Cs2SnI2Cl2 (I4/mmm, no. 139) / HSE06 / theoretical least direct gap 2.14 eV; vs experiment: optical gap = 2.62 eV
Ba2AuBi (I4/mmm, no. 139) / HSE06 / theoretical least direct gap 0.79 eV
NaCaLa2Sb3 (Cc, no. 9) / HSE06 / theoretical least direct gap 0.80 eV
cadmium orthotellurate (R3, no. 146) / HSE06 / theoretical least direct gap 2.35 eV
NaLi2Bi (Fm-3m, no. 225) / HSE06 / theoretical least direct gap 1.14 eV
Li2CoCrS4 (C2/m, no. 12) / r2SCAN / theoretical least direct gap 1.20 eV
Tl3BeF5 (Fm-3m, no. 225) / HSE06 / theoretical least direct gap 4.59 eV
Li2Co2VO4(AsO4) (Amm2) / r2SCAN+U / theoretical least direct gap 3.07 eV
Cs2PdI2Br4 (I4/mmm) / HSE06 / theoretical least direct gap 0.83 eV
barium digermanide (P63mc, no. 186) / HSE06 / theoretical least direct gap 0.75 eV; vs experiment: BaGe2 (orthorhombic, Pnma): band gap = 1.0 eV
Na2BeSiO4 (C2221, no. 20) / r2SCAN / theoretical least direct gap 5.17 eV
NiFe2TcO6 (Pc, no. 7) / r2SCAN+U / theoretical least direct gap 1.40 eV